{"compound": "Lu2NbO5(OH)", "space_group": "Cc", "method": "r2SCAN", "density [g/cc]": 7.47, "energy relative to competing phases [meV per atom]": 75, "cohesive energy (E_coh) [eV per atom]": 6.56}
{"compound": "FrCaBr₃", "space_group": "Pm3̄m", "method": "HSEsol", "calculated minimum direct band gap [eV]": 5.57, "density [g/cc]": 4.59, "energy relative to competing phases [meV per atom]": -9}
{"compound": "LaSnSb₄", "space_group": "P2₁/m", "method": "r2SCAN", "formation energy per atom [eV per atom]": -0.50}
{"compound": "NbSe₂Br₂", "space_group": "C2/m", "method": "rev-vdW-DF2", "volume per atom [Å^3/atom]": 25.7, "measured": "volume 25.58 Å³/atom (293 K, diffraction)"}
{"compound": "Sr₃Ge₂N₂", "space_group": "P2₁/m", "method": "PBE", "volume per atom [Å^3/atom]": 22.7, "measured": "volume 22.34 Å³/atom (diffraction)"}
{"compound": "KLi₂P", "space_group": "Pmmn", "method": "LAK", "density [g/cc]": 1.63, "energy relative to competing phases [meV per atom]": -24}
{"compound": "Li6MgMoO6F2", "space_group": "Fm-3m", "method": "r2SCAN", "formation energy per atom [eV per atom]": -2.58}
{"compound": "Ca₂TiSiO₆", "space_group": "P2₁/c", "method": "HSE06", "volume per atom [Å^3/atom]": 10.1, "measured": "Ca2TiSiO6 (Fm-3m): volume 10.17 Å³/atom (diffraction)"}